First-principles data

At the HSE06 hybrid DFT level, the (10-11) surface of Sr2CN2F2 (P-3m1) (9.6 Å film) shows an ionization potential of 5.36 eV.

At the MS1 level, YNbSn (P4/nmm) (remark: doubtful: it includes the strain energy of another functional's geometry) shows a formation energy of -0.54 eV/atom.

According to DFT (PBEsol), Co2AlSi (No. 123) has a bulk modulus of 211 GPa.

According to r2SCAN meta-GGA, double perovskite Ba2CaReO6 (No. 87) has a lattice constant a of 5.917 Å, a lattice constant c of 8.369 Å, a density of 6.766 g/cm³, a mean distance to the nearest neighbour of 2.156 Å and a shortest distance between two atoms of 1.913 Å. In experiments on it, a = 5.902, c = 8.383 Å (20 K, powder X-ray diffraction).

According to r2SCAN meta-GGA, Sr2Ag3Zn4Sn (No. 21) has a lattice constant a of 6.288 Å, a lattice constant b of 6.311 Å and a lattice constant c of 11.15 Å.

At the DFT (PBEsol) level, the (100) surface plane of Nb3Ni5Sb5 (No. 5) (13.8 Å slab) shows a theoretical band gap of 0.00 eV.

At the SevenNet-0 (machine-learned potential) level, Au5Ag (No. 189) shows a formation energy of -0.03 eV/atom.

At the revTPSS level, the (100) surface plane of RaAgSF (No. 129) (8.6 Å slab) (remark: doubtful: it includes the strain energy of another functional's geometry) shows a surface energy of 0.51 J/m2.

At the HSE06 hybrid DFT level, the point defect Ru_Y in Y2C3N6 (No. 12) (1-in-6 replacement) (remark: doubtful: it includes the strain energy of another functional's geometry) shows a substitution energy of 7.97 eV.

At the DFT (PBEsol) level, the (0001) surface of La3Co3Sb (P63/m) (4.2 Å film) shows a mean distance to the nearest neighbour of 2.261 Å, a distance between the film's outermost nuclei of 2.346 Å and a shortest distance between two atoms of 2.084 Å.

According to DFT (PBEsol), the (001) surface of Li2SnF6 (P42/mnm) (13.8 Å film) has a surface energy of 0.24 J/m2.

At the r²SCAN+D4 level, the (110) surface plane of Sr5MgIn4 (No. 123) (11.4 Å slab) shows a surface energy of 0.60 J/m2.